Calculated properties

| Formula | Space group | Case | experimental value | Method | Remark | Ionization potential (IP) [eV] |
|---|---|---|---|---|---|---|
| CdHgS2 | #160 | (11-20) surface plane, slab thickness = 4.1 Å | - | DFT (PBE) | - | 5.74 |
| LiBiO3 | #167 | (11-20) surface plane, slab thickness = 8.1 Å | - | DFT (PBEsol) | - | 7.16 |
| SnGe2Se3 | #156 | (11-20) surface plane, slab thickness = 6.0 Å | - | DFT (PBE) | - | 4.53 |
| MgBe3O4 | #156 | (11-20) surface plane, slab thickness = 5.7 Å | - | DFT (PBE) | - | 6.18 |
| corundum-type In2O3 | #167 | (10-11) surface plane, slab thickness = 9.2 Å | In2O3 (Ia-3): ionisation energy 8.15 eV | DFT (PBE) | - | 6.59 |
| WMoO6 | Pm | sheet, 2 layers | - | HSE06@PBE | doubtful | 9.96 |
| MgCdI4 | - | 2D form | - | DFT (PBE) | - | 6.37 |
| BaAgO2 | - | slab model of the (001) surface, thickness ≈ 9 Å, indices referred to the ordered cell, Mg substituted for the outermost Ba | - | HSEsol | - | 6.32 |
| PbSnTe2 | #166 | (11-20) surface plane, slab thickness = 4.5 Å | - | DFT (PBE) | - | 4.70 |
| Sc3InN4 | #139 | (100) surface plane, slab thickness = 9.0 Å | - | AM05 | - | 3.70 |
| In3PAsSb | #44 | (010) surface plane, slab thickness = 6.5 Å | - | DFT (PBE) | - | 4.70 |
| rock-salt KCl | Fm-3m | (110) surface, 13.3 Å film | KCl (Fm-3m): ionisation energy 8.6 eV (slow-electron absorption) | DFT (PBEsol) | - | 5.83 |